Calculated properties

According to DFT-LDA, ordered W$_{0.5}$Mo$_{0.5}$O$_{3}$ [P4mm] has an average volume per atom of 13.6 Å3/atom. According to DFT-LDA, monoclinic indium(II) selenide has an average volume per atom of 24.5 Å3/atom. At the PBE+D3(BJ) level, AuVO$_{2}$ [R$\bar{3}$m] (no spin) shows an average volume per atom of 13.1 Å3/atom. According to GGA-PBEsol, RuNi2Cu2 [C2/m] has a minimum first-shell coordination distance d$_{min}$ of Ni of 2.497 Å and a first-shell Ni bond distance (max.) of 2.617 Å. According to GGA-PBEsol, ordered Zr$_{0.8}$Ti$_{0.2}$N [C2/m] (remark: doubtful: it includes the strain energy of another functional's geometry) has a ΔH$_{f}$ of -2.15 eV atom⁻¹. At the PET-OMat-S (machine-learned potential) level, BeGeP$_{2}$ [I$\bar{4}$2d] (+3% uniaxial strain along [001]) shows a lowest ω$_{opt}$(Γ) (< 0 if imaginary) of 137.8 cm-1. As measured, Si3N4 (P63/m) has a volume of 10.39 Å³/atom (200 K, diffraction). According to GGA-PBE, beta-trisilicon tetranitride [P6$_{3}$/m] has an average volume per atom of 10.6 Å3/atom. At the DFT-LDA level, ZrTiPd2Si4 [Pm] (+1% biaxial strain in the (100) plane) shows a density of electronic states g(E) within roughly 0.2 eV on either side of the Fermi level of 0.315 states/eV per atom.